Ba2TiSnO6 [Amm2] by MACE-MPA-0 (machine-learned potential) -> energy of formation -2.77 eV per atom
tetragonal rutile VO2 by CHGNet 0.3.0 (machine-learned potential) (remark: doubtful: it relaxed to a cell whose proportions differ from the given one's by over 8%) -> volume 10.3 Å³ per atom [measured: volume 9.77 Å³/atom (diffraction)]
C3Ge3Si4 [Imm2] by GFN1-xTB (tight binding) -> lowest optical phonon at the zone centre (negative if imaginary) -811.3 cm⁻¹
Ga2AlP3 [I-4m2], -2.4% biaxial strain in the (001) plane by r²SCAN -> calculated smallest direct gap 2.253 eV
PrBi2O4I [P4/mmm], +1% uniaxial strain along [100] by HSE06 -> largest spin moment on one atom 1.919 μB
CdSeMoO6, freestanding sheet by PBEsol -> electron affinity 5.10 eV
ordered Cd0.75Zn0.25Se [P21] by PBEsol -> calculated band gap 0.65 eV
BiRuO3 [R3m] by TPSS (remark: doubtful: it includes the strain energy of another functional's geometry) -> energy of formation -0.88 eV per atom